Mo2CoNiSi2 (space group R-3m), +1.5% uniaxial strain along [11-20] by PET-OMat-S (machine-learned potential) -> average volume per atom 14.7 Å³/atom
AsTaO<sub>4</sub> (space group No. 65) by MACE-MPA-0+D3(BJ) (machine-learned potential) -> average volume per atom 12.3 Å³/atom
Y<sub>2</sub>Sc<sub>5</sub>N<sub>7</sub> (space group No. 166), -2.25% (0001) biaxial strain by PET-OMAD-S (machine-learned potential) -> average volume per atom 11.6 Å³/atom
antimony trisulfide (Sb<sub>2</sub>S<sub>3</sub>) (space group No. 62) by PBE+D3(BJ) -> average volume per atom 23.4 Å³/atom; vs expt.: volume = 24.37 Å³/atom (diffraction)
VPtSSe<sub>3</sub> (space group No. 156) by PBE+D3(BJ) -> average volume per atom 19.4 Å³/atom
Be12V (space group I4/mmm), +0.5% biaxial strain in the (001) plane by PBEsol -> average volume per atom 8.4 Å³/atom
Th2S3-type Ti2O3 (space group Pnma), +2% biaxial strain in the (001) plane by GFN1-xTB (tight binding) -> average volume per atom 9.0 Å³/atom; vs expt.: unstrained Ti2O3 (R-3c): volume = 10.53 Å³/atom (diffraction)
ordered Zn<sub>0.5</sub>Hg<sub>0.5</sub>I<sub>2</sub> (space group No. 115) by LDA -> average volume per atom 35.9 Å³/atom